First-principles data

Q: What does PBEsol give for monoclinic Y3In2Al2GaN8 (space group Cm) (ε = +2.4% along [100], all other strain components zero)?
A: The directionally averaged hole effective mass (harmonic mean) is 1.225 m_e, the ΔE vs. the undeformed cell is 6.652 meV/atom and the σ_uniaxial (tensile > 0) is 7.274 GPa.

Q: What does LDA give for WMoSe4 (space group P-6m2) (+2.25% biaxial strain in the (0001) plane)?
A: The computed E_g (direct) is 1.130 eV.
Experiment gives unstrained WMoSe4 (alloy, P63/mmc) a smallest direct gap of 1.56 eV (optical absorption at room temperature).

Task: estimate the LDA+U result for monoclinic CrMo3O12 (space group Pm).
Answer: computed band-gap energy 1.06 eV

Task: estimate the PET-OMAD-S+D3(BJ) (machine-learned potential) result for orthorhombic In2GaAs3 (space group Imm2).
Answer: volume 25.5 Å³ per atom

Q: What does PBE give for MnSe (space group P63/mmc) (+2.4% biaxial strain in the (11-20) plane) (remark: not the ground state)?
A: The near-Fermi-level density of states (DOS, window half-width ≈ 0.2 eV) is 0.691 states/eV per atom, the mean carrier speed at the Fermi energy is 3.923 10⁵ m/s, the electron spin polarization in an energy window around E_F is 0.32 % and the largest local magnetic moment (spin contribution) is 3.768 μB.

Task: estimate the r²SCAN result for Pt3Ag (space group Pm-3m).
Answer: mean carrier speed at the Fermi energy 4.351 10⁵ m/s

Q: What does SevenNet-l3i5 (machine-learned potential) give for hexagonal MgBi2 (space group P6/mmm)?
A: The frequency of the lowest Γ-point optical mode (negative values denote imaginary frequencies) is -77.75 1/cm.

Task: estimate the r²SCAN+rVV10 result for monoclinic Pb3Si5 (space group Cm) (remark: doubtful: it includes the strain energy of another functional's geometry).
Answer: ΔH_f 0.31 eV/atom

Q: What does PBE give for rhombohedral Zr2CN (space group R-3m) (+1.5% (0001) biaxial strain)?
A: The volume is 12.9 Å³ per atom.

Q: What does PBE give for monoclinic aluminium tantalate (space group C2/m) (-2% (001) biaxial strain)?
A: The effective mass of electrons is 1.10 m_e.

Q: What does mBJ give for rhombohedral ordered K0.5Li0.5TaO3 (space group R3)?
A: The effective mass of electrons is 0.80 m_e.

Q: What does rigid-ion Morse (force field) give for cubic barium titanium oxide (+1.5% (110) biaxial strain)?
A: The volume is 13.1 Å³ per atom.
When unstrained BaTiO3 (Pm-3m) is measured, the volume is 13.61 Å³/atom (diffraction).

Task: estimate the BLYP result for wurtzite indium(III) antimonide (remark: doubtful).
Answer: VRH shear modulus G 17.32 GPa, modulus of elasticity (Hill average) 43.39 GPa, C11 54.07 GPa, C12 20.68 GPa, C13 12.19 GPa and C33 64.59 GPa
In the lab, InSb (F-43m) shows a shear modulus of 22.1 GPa (isotropic average of measured elastic constants). In the lab, InSb (zincblende, F-43m) shows a Young's modulus of 61.9 GPa (isotropic polycrystal average).

Task: estimate the HSE06 result for Cd4SSeTe2 (space group Pm).
Answer: computed E_g (direct) 1.034 eV

Task: estimate the HSE06@PBE result for a sheet of W2SeTe3 (remark: doubtful).
Answer: EA 3.31 eV

Task: estimate the MACE-MPA-0 (machine-learned potential) result for tetragonal SrPbSn2O6 (space group I-42m).
Answer: ΔH_f -1.96 eV/atom

Q: What does PBE give for trigonal RuCoNiSi6 (space group P3m1) (at 4.5 GPa)?
A: The volume is 13.4 Å³ per atom.

Task: estimate the MACE-MPA-0 (machine-learned potential) result for orthorhombic Ba2PdO3 (space group Immm) (+3% (001) biaxial strain).
Answer: volume 18.9 Å³ per atom
Measurements on unstrained Ba2PdO3 (Immm) find a volume of 17.39 Å³/atom (diffraction).

Q: What does PBEsol give for GeO2 (space group Ima2)?
A: The unit-cell parameter a is 10.91 Å, the cell length b is 8.310 Å, the c lattice constant is 5.080 Å, the mass density is 3.018 g/cm3, the mean nearest-neighbor separation is 1.745 Å and the shortest interatomic distance involving Ge is 1.735 Å.
As measured, GeO2 (α, tetragonal, P42/mnm) has a density of 6.239 g/cm³ (293 K).

Q: What does HSEsol give for hexagonal Sc3TiO6 (space group P-62m)?
A: The net spin moment is 0.10 μB per atom.

Q: What does r²SCAN+rVV10 give for trigonal ordered W0.5Mo0.5Se1.5Te0.5 (space group P3m1) (remark: doubtful: it includes the strain energy of another functional's geometry)?
A: The ΔH_f is -0.52 eV/atom.

Task: estimate the PBE result for tetragonal CdSn4SeTe4 (space group I4mm).
Answer: ΔH_f -0.30 eV/atom

Q: What does LDA give for a sheet of SnSb2Te4 (+1.5% biaxial strain in its plane)?
A: The directionally averaged hole effective mass (harmonic mean) is 0.363 m_e, the ΔE vs. the undeformed cell is 2.857 meV/atom and the average in-plane stress (tensile positive) is 1.566 N/m.

Task: estimate the PBEsol result for orthorhombic W4Mo3 (space group Fmm2) (-1% (001) biaxial strain).
Answer: volume 15.4 Å³ per atom